Computed values

1. NaInSi₂O₆ (space group C2/c): HSE06 calculated minimum direct band gap 5.70 eV, theoretical density 4.11 g cm⁻³, formation energy ΔEcp relative to the most competing phases -21 meV/atom [measured: density 4.13 g/cm³ (pyroxene, calculated from X-ray cell)]
2. KZnSb (space group P6₃/mmc): HSE06 calculated minimum direct band gap 1.25 eV, theoretical density 3.95 g cm⁻³, formation energy ΔEcp relative to the most competing phases -104 meV/atom
3. LiAl₃P₂S₂ (space group P-4m2): HSE06 calculated minimum direct band gap 2.90 eV
4. EuCuSeF (space group P4/nmm): r2SCAN calculated minimum direct band gap 0.33 eV
5. Cr₂CBr₂ (space group P-3m1): r²SCAN+rVV10 calculated minimum direct band gap 1.23 eV
6. Sr2CrRuO6 (space group R-3): PBE+U calculated minimum direct band gap 0.96 eV
7. Cu₂BeO₃ (space group I-4m2): HSE06 calculated minimum direct band gap 2.93 eV, theoretical density 5.43 g cm⁻³
8. Cs2PtF6 (space group Fm-3m): HSE06 calculated minimum direct band gap 5.16 eV, theoretical density 4.89 g cm⁻³
9. Y2Mg7S10 (space group C2/m): HSE06 calculated minimum direct band gap 3.39 eV
10. YMg₂NbO₆ (space group R3): HSE06 calculated minimum direct band gap 5.43 eV
11. Cs₂SnI₂Cl₂ (space group Pbam): HSEsol calculated minimum direct band gap 3.41 eV, calculated E_gap with SO coupling 3.00 eV, theoretical density 3.99 g cm⁻³, formation energy ΔEcp relative to the most competing phases 13 meV/atom [measured: Cs2SnI2Cl2 (I4/mmm): optical gap 2.62 eV (powder, diffuse reflectance), band gap 2.62 eV]
12. Bi₂SnTe₄ (space group R-3m): HSEsol calculated minimum direct band gap 0.64 eV, theoretical density 7.59 g cm⁻³, formation energy ΔEcp relative to the most competing phases 0 meV/atom [measured: density 7.49 g/cm³ (trigonal, calculated from lattice parameters)]
13. BiCuOS (space group P4/nmm): HSE06 calculated minimum direct band gap 1.63 eV [measured: band gap 1.1 eV (tetragonal ZrCuSiAs type, powder, 300 K, UV-Vis diffuse reflectance)]
14. Li₂HgSiO₄ (space group I-42m): r2SCAN calculated minimum direct band gap 2.64 eV
15. SiH₂F₂·H₂O (space group P2₁): r²SCAN+D4 calculated minimum direct band gap 7.04 eV
16. ordered AuIn₀.₅Ga₀.₅Se₂ (space group I222): HSE06 calculated minimum direct band gap 1.59 eV
17. Zn3Te2S (space group I-4m2): r²SCAN+rVV10 calculated minimum direct band gap 1.55 eV
18. AgBiOSe (space group P4/nmm): HSE06+D3 calculated minimum direct band gap 1.55 eV, theoretical density 9.51 g cm⁻³, formation energy ΔEcp relative to the most competing phases -9 meV/atom
19. ordered Br₀.₅Cl₃.₅O (space group P1): rev-vdW-DF2 calculated minimum direct band gap 1.42 eV
20. ScAlO₃ perovskite (space group Pnma): HSE06 calculated minimum direct band gap 6.77 eV, theoretical density 4.31 g cm⁻³, formation energy ΔEcp relative to the most competing phases 26 meV/atom [measured: density 4.28 g/cm³ (perovskite)]
21. RhTaO₄ (space group I4₁md): HSE06 calculated minimum direct band gap 2.76 eV
22. RaBiO2Br (space group Cmcm): HSE06 calculated minimum direct band gap 4.12 eV
23. TlLaO₂ (space group P6₃/mmc): HSE06 calculated minimum direct band gap 2.70 eV, theoretical density 8.05 g cm⁻³
24. Ba2AuO2Cl (space group R-3m): HSE06 calculated minimum direct band gap 3.52 eV
25. Li5NbO5 (space group I-4): r²SCANh calculated minimum direct band gap 4.89 eV, theoretical density 3.54 g cm⁻³, formation energy ΔEcp relative to the most competing phases 57 meV/atom
26. TlBi₂InTe₄ (space group R-3m): HSE06 calculated minimum direct band gap 0.24 eV
27. TlTaS₃ (space group Pnma): HSE06 calculated minimum direct band gap 1.12 eV [measured: optical gap 0.78 eV (at an unstated temperature)]
28. OsSe2 (space group Pnnm): HSE06+D3 calculated minimum direct band gap 1.47 eV, theoretical density 10.96 g cm⁻³
29. TmScF6 (space group P-6): HSE06 (remark: 4f levels left out) calculated minimum direct band gap 8.97 eV
30. wurtzite MnO (space group P6₃mc): HSE06 calculated minimum direct band gap 1.99 eV
31. NaSnPS (space group I2₁2₁2₁): HSE06 calculated minimum direct band gap 2.13 eV
32. Li2BeCl4 (space group Fd-3m): HSE06 calculated minimum direct band gap 7.08 eV